Calculated properties

GGA-PBE gives Na$_2$OHI (Pnma) a net magnetic moment of 0.00 μB per atom.
r²SCAN gives Be$_3$Co$_7$B$_8$ (P6/mmm) a formation energy of -0.22 eV per atom.
r2SCAN+U predicts that FeCuRbF$_7$ (C2) has a density of 4.04 g/cm³ and an energy above competing phases of -2 meV/atom.
r2SCAN+rVV10 gives Ac5SbSe4 (I4/mmm) (element: F) a mean binding energy of F in the voids of 5.78 eV per atom, a swelling on filling with F of 6.2 %, a F atoms taken up per formula unit of 4, an energy above rivals once filled with F of 87 meV per atom and a mean binding energy of the F that fills it of 5.78 eV.
r²SCAN predicts that V4C3 (C2/c) has a formation energy of -0.64 eV per atom.
r²SCAN predicts that YSn2 (Cmcm) has a net magnetic moment of 0.00 μB per atom.
PET-MAD, by classical dynamics at 300 K gives TiSi$_5$O$_{12}$ (I$\bar{4}$) (temperature: 1200) a linear thermal expansion at 300 K in dynamics under a universal potential of -8.6 10⁻⁶/K.
r2SCAN+U predicts that HgV2O6 (I4/mmm) has a volume of 31.6 Å³ per atom. In the lab, HgV2O6 (Pbca) shows a volume of 11.81 Å³/atom (diffraction).